First-principles data

| crystal | space group | case | theory | remark | result | experiment |
|---|---|---|---|---|---|---|
| orthorhombic Ba3AlAs3 | Cmce | neutral arsenic on the aluminum site (AsAl), 28-site supercell, all Δμ = 0 relative to the elemental phases | DFT-PBE | - | ΔE_f 1.6 eV | - |
| CaMnSi | P4/nmm | (100) surface, 3.9 Å film | DFT (LDA) | doubtful: it includes the strain energy of another functional's geometry | specific surface energy 1.5 J m-2 | - |
| orthorhombic Mg3ZnO4 | Pmmm | - | MACE-MPA-0 (machine-learned potential) | - | heat of formation -2.5 eV atom⁻¹ | - |
| monoclinic Hf2SnS6 | C2/m | sheet, layer count 2 | rSCAN | - | electron effective mass 0.46 m₀ | - |
| monoclinic Zn6Al3GaO12 | Pm | - | DFT (LDA) | - | heat of formation -2.2 eV atom⁻¹ | - |
| orthorhombic CsAuSe | Cmcm | neutral copper interstitial (Cu_{i}), 24-site supercell, all Δμ = 0 relative to the elemental phases | DFT-PBE | - | ΔE_f 2.0 eV | - |
| hexagonal Zn2SSe | P6_3mc | - | DFT-PBEsol | - | heat of formation -0.7 eV atom⁻¹ | - |
| scotlandite (PbSO3) | - | - | PET-OMat-S (machine-learned potential) | - | average volume per atom 15 Å³/atom | volume 14.77 Å³/atom (diffraction) |
| anti-CdI2-type Ta2C | - | - | DFT-PBEsol | - | density of states N(E) averaged over approximately E_F ± 0.4 eV 0.278 states/eV per atom | - |
| cubic MoNiSi | F-43m | - | DFT-PBE | - | density of states N(E) averaged over approximately E_F ± 0.2 eV 0.912 states/eV per atom; mean Fermi speed 1.978 10⁵ m/s; spin polarization P close to the Fermi level 25.20 %; maximum local spin moment 1.112 μ_B | - |
| tetragonal Pd2LiBi | P4/mmm | - | PET-OMat-S (machine-learned potential) | - | heat of formation -0.3 eV atom⁻¹ | - |
| orthorhombic In3GaPAs3 | Pmm2 | neutral arsenic on the gallium site (AsGa), 32-site supercell, all Δμ = 0 relative to the elemental phases | DFT-PBE | doubtful: it includes the strain energy of another functional's geometry | ΔE_f 2.0 eV | - |
| monoclinic RuIr5 | C2/m | - | DFT (LDA) | - | shortest interatomic distance 2.666 Å | - |
| ZrTiN2 | R-3m | neutral Zr-on-Ti antisite, 28-atom cell, from the pure elements | DFT (r2SCAN) | - | ΔE_f 0.1 eV | - |
| orthorhombic Hf3TiO8 (001) surface | Immm | 10.0 Å thick film | DFT (LDA) | - | conduction band minimum below the vacuum level 5.6 eV | - |
| hexagonal Zr3Cu3PdSi2 | P-62m | - | SevenNet-l3i5 (machine-learned potential) | - | Hill-averaged shear modulus G_H 49.15 GPa; Young's modulus (Voigt–Reuss–Hill average) 130.3 GPa; elastic tensor component C11 168.8 GPa; elastic tensor component C12 79.92 GPa; elastic tensor component C13 115.2 GPa; elastic tensor component C33 181.4 GPa | - |
| tetragonal Ru2Al3 (001) surface | I4/mmm | 14.3 Å thick film | DFT (r2SCAN) | - | E_vac − E_F 3.3 eV | - |
| rhombohedral SnGe (11-20) surface | R-3m | H-terminated 6.6 Å slab | DFT (r2SCAN) | - | conduction band minimum below the vacuum level 3.9 eV | - |
| tetragonal Ca2CrWO8 | I-4m2 | - | RPBE | - | Hill-averaged shear modulus G_H 24.87 GPa; Young's modulus (Voigt–Reuss–Hill average) 66.33 GPa; highest Γ-point phonon frequency of the simulation cell 937.2 cm^-1 | - |
| cubic WO3 | Pm-3m | neutral copper interstitial (Cu_{i}), calculated in a cell of 32 atoms | DFT (r2SCAN) | - | largest host-atom relaxation distance 0.034 Å | - |
| monoclinic Ga4AlAs5 | Cm | - | HSE06@PBE | - | calculated min. direct gap 1.661 eV | Al0.2Ga0.8As (alloy, F-43m): band gap 1.7 eV (film, host layers of quantum well solar cell) |
| orthorhombic ScVAl2 | Pmmm | - | DFT-PBEsol | without LO-TO splitting | top zone-centre optical mode 344 cm^-1 | - |
| cubic InSn3 | Fm-3m | - | PBE+D3 | doubtful: the k-mesh, or the interpolation on it, may be too coarse | average volume per atom 28 Å³/atom | - |
| monoclinic Cs2PdPt2S4 | C2/m | - | optB88-vdW | - | hole conductivity effective mass (directional harmonic mean) 2.334 m₀; excess enthalpy over a mechanical mixture of Fmmm Cs2Pt3S4 and Fmmm Cs2Pd3S4 -4.411 meV per atom | - |